## CsCl-type HoHg(110) covered by cubic YbHg(110)
r2SCAN+rVV10 results
work of separation: 2.24 J/m²
minimum interfacial distance: 3.13 angstrom
ΔΦ (YbHg relative to HoHg): -0.430 eV

## I4/mmm Ba4As2O(001) on P63mc ZnO(10-10)
r2SCAN+rVV10 results
work of separation: 1.69 J/m²
minimum interfacial distance: 2.41 angstrom
interface dipole (ID): -1.73 eV

## rhombohedral Ga2O3(0001) grown on trigonal Se(10-10)
r2SCAN+rVV10 with HSE06 band edges results
valence band discontinuity ΔEv (positive if higher in Ga2O3): -1.44 eV
conduction band discontinuity ΔEc (positive if higher in Ga2O3): 1.62 eV

## spinel ZnCr2O4(110) covered by cubic Ag3PO4(110)
r2SCAN+rVV10 results
work of separation: 1.73 J/m²
minimum interfacial distance: 2.01 angstrom
interface dipole (ID): -0.421 eV

## Immm Nb3B4(001) on R-3m NaYS2(0001)
r2SCAN+rVV10 results
remark: this method failed a lab check: work of separation
work of separation: 0.811 J/m²

## ZnAlAsSe (space group Pmn21)
DFT-r2SCAN results
shear modulus of elasticity: 37 GPa
modulus of elasticity: 94 GPa

## WSeS/PtTeSe bilayer
r2SCAN+rVV10 with HSE06 band edges results
conduction band discontinuity ΔEc (positive if higher in WSeS): 0.515 eV

## film of tetragonal FePt(001) on tetragonal ZnGa2Se4(001), coincidence cell 3
r2SCAN+rVV10 with HSE06 band edges results
remark: this method failed a lab check: a barrier's change between two metals on one substrate
φBn: 1.10 eV
φBp: 1.32 eV

## MoSi2N4/arsenene bilayer
r2SCAN+rVV10 with HSE06 band edges results
remark: this method failed a lab check: barrier for holes
valence band discontinuity ΔEv (positive if higher in arsenene): 0.346 eV

## Cmcm DyCl3(010) on F-43m AlSb(111)B
r2SCAN+rVV10 with HSE06 band edges results
remark: 4f levels left out
valence band discontinuity ΔEv (positive if higher in DyCl3): -2.89 eV
conduction band discontinuity ΔEc (positive if higher in DyCl3): 0.339 eV

## cubic LaRu2(111) covered by orthorhombic Co2Si(001)
r2SCAN+rVV10 results
work of separation: 2.99 J/m²
minimum interfacial distance: 2.41 angstrom
ΔΦ (Co2Si relative to LaRu2): 1.94 eV

## monoclinic Ga2O3(100) covered by cubic CsPbBr3(100)
r2SCAN+rVV10 results
work of separation: 0.482 J/m²
minimum interfacial distance: 2.83 angstrom
interface dipole (ID): -0.295 eV

## P6/mmm YSi2(10-10) on Fd-3m CoAl2O4(100)
r2SCAN+rVV10 with HSE06 band edges results
remark: this method failed a lab check: a barrier's change between two metals on one substrate
φBn: 2.88 eV
φBp: 2.21 eV

## hexagonal Mn3Ge (space group No. 194)
DFT-r2SCAN results
incompressibility: 70 GPa
experiment: bulk modulus = 65.9 GPa (hexagonal kagome, antiferromagnetic, single crystal, 300 K, resonant ultrasound spectroscopy)

## tetragonal AlInP2(112) [zincblende (110)] covered by tetragonal BaHI(001)
r2SCAN+rVV10 results
work of separation: 0.193 J/m²
minimum interfacial distance: 3.30 angstrom
interface dipole (ID): -0.294 eV

## tetragonal PrOCl(001) covered by fcc Pb(100)
r2SCAN+rVV10 results
remark: this method failed a lab check: work of separation
work of separation: 0.244 J/m²